DFT-PBEsol gives TiMoCo3Pt3 (space group P-4m2) a net moment of 0.4 μB per atom.
DFT-PBEsol predicts that Ti2Cr2CN3 (space group Cmm2) (+1.5% uniaxial strain along [001], other dimensions held) has a net moment of 0.0 μB per atom.
rev-vdW-DF2 predicts that intermetallic Mn2Fe5Pd (space group P4mm, tetragonal) has a net moment of 1.8 μB per atom.
WC gives Cu4GaMnSnZn (space group P4/mmm, tetragonal) a net moment of 0.5 μB per atom.
DFT-PBEsol predicts that praseodymium oxyselenide (space group P-3m1, trigonal) (same cell size and shape as Pr2O2S) has a net moment of 0.8 μB per atom.
TASK gives HfSSe5V2 (space group P3m1, trigonal) a net moment of 0.2 μB per atom.
MS-B86bl gives BaFeHO2 (space group P4/mmm, tetragonal) (uud state) a net moment of 0.3 μB per atom.
SCAN gives the hafnium niobium vanadium nitride HfNbV2N4 (space group P4/mmm, tetragonal) a net moment of 0.5 μB per atom.
When unstrained Co0.75Mn0.25 (alloy, Fm-3m) is measured, the saturation moment per atom is 0.5 μB (magnetisation). DFT-PBEsol gives intermetallic MnCo3 (space group P63/mmc, hexagonal) ((0001) plane strained biaxially by -2%) a net moment of 0.5 μB per atom.
MGGAC predicts that intermetallic Ta5Fe (space group Cmmm, orthorhombic) (FM ordering) has a net moment of 0.1 μB per atom.
AM05+SOC predicts that the uranium tungsten boride UWB4 (space group Cmmm, orthorhombic) ((001) plane strained biaxially by +1%) (remark: doubtful) has a net moment of 0.1 μB per atom.
DFT-HSE06 gives AmF2O2Rb (space group R-3m, rhombohedral) ((11-20) plane strained biaxially by +1.5%) a net moment of 0.7 μB per atom.
rev-vdW-DF2 predicts that the vanadium tin niobium sulfide VSnNbS6 (space group R3, rhombohedral) has a net moment of 0.1 μB per atom.
DFT-PBEsol predicts that the iron palladium antimonide FePd6Sb (space group P4/mmm, tetragonal) ((001) plane strained biaxially by +3%) has a net moment of 0.6 μB per atom.
Experiment gives Fe3Pt (Cu3Au type, Pm-3m) a saturation moment per atom of 2.24 μB (0 K, ordered state). DFT-HSE06 predicts that intermetallic Fe3Pt (space group Pm-3n, cubic) (ferromagnetic alignment) has a net moment of 2.4 μB per atom.
rVV10 gives the iron niobium selenide FeNb2Se6 (space group C2/m, monoclinic) a net moment of 0.2 μB per atom.
r2SCAN+rVV10 predicts that intermetallic Fe3Ga (space group Pm-3n, cubic) has a net moment of 1.9 μB per atom.
DFT (LDA) gives vanadium monoselenide (space group P63/mmc, hexagonal) (under uniaxial strain of +1.6% in the [1-100] direction) (remark: not the ground state) a net moment of 1.3 μB per atom.
DFT-r2SCAN gives Hf2ZrVO8 (space group P-42m) a net moment of 0.1 μB per atom.
DFT-HSE06 predicts that As2Fe3O8 (space group P-1, triclinic) ((001) plane strained biaxially by +2%) has a net moment of 0.9 μB per atom.
DFT (LDA) predicts that CrF2FeSe2 (space group Pm, monoclinic) has a net moment of 1.0 μB per atom.
DFT-HSE06 gives intermetallic FeCo3 (space group P4/mmm, tetragonal) (remark: not the ground state) a net moment of 1.2 μB per atom.
AM05 gives intermetallic Ir5Co7 (space group P3m1, trigonal) (remark: not the ground state) a net moment of 1.0 μB per atom.
LDA (VWN) predicts that intermetallic CaFe5 (space group P6/mmm, hexagonal) has a net moment of 1.9 μB per atom.